At the PET-OMat-S (machine-learned potential) level, Pt4GeSi3 in Pm shows a volume of 15.7 A^3/atom.

According to LDA, Bi2 Ge1 Te4 in R3m has a volume of 31.0 A^3/atom. As measured, Bi2 Ge1 Te4 (R-3m) has a volume of 29.61 Å³/atom (diffraction).

At the PBE level, rock-salt NaCl in Fm-3m shows a volume of 22.9 A^3/atom. As measured, it has a volume of 22.43 Å³/atom (diffraction).

At the PET-OMat-S (machine-learned potential) level, Nb3 O8 in Cmmm shows a volume of 12.7 A^3/atom.

According to PBE, Ge1 Hf2 O8 Ti1 in Pmmm has a volume of 11.5 A^3/atom.

At the PET-MAD-S 1.6+D3(BJ) (machine-learned potential) level, Al5 B1 N6 in P1 shows a volume of 9.8 A^3/atom.

At the PBEsol level, Y2AlGaO6 in R3 shows a volume of 10.5 A^3/atom.

According to r²SCAN, AlGaAs2 in P4/mmm has a volume of 18.6 A^3/atom.

At the PBEsol level, Al1 Ca1 La1 O4 in I4mm shows a volume of 12.0 A^3/atom.

At the PBE level, HfSiO4 in Pmma shows a volume of 23.0 A^3/atom. Measurements on HfSiO4 (I41/amd) find a volume of 10.73 Å³/atom (diffraction).

At the PBE level, Au1 In2 Sn2 in C2/m shows a volume of 25.7 A^3/atom.

At the LDA level, rhombohedral perovskite lanthanum aluminum oxide shows a volume of 10.5 A^3/atom. Experiment gives it a volume of 11.05 Å³/atom (diffraction).

According to PET-MAD-S 1.6 (machine-learned potential), NaTl-type lithium aluminide has a volume of 15.9 A^3/atom.

At the PBEsol level, Al4AsP3 in P-43m shows a volume of 21.0 A^3/atom.

At the GFN1-xTB (tight binding) level, aluminium arsenide (AlAs) shows a volume of 21.7 A^3/atom. As measured, it has a volume of 22.67 Å³/atom (diffraction).

According to MACE-MPA-0+D3(BJ) (machine-learned potential), m-lanthanum orthoniobate has a volume of 14.0 A^3/atom. Experiment gives it a volume of 13.95 Å³/atom (diffraction).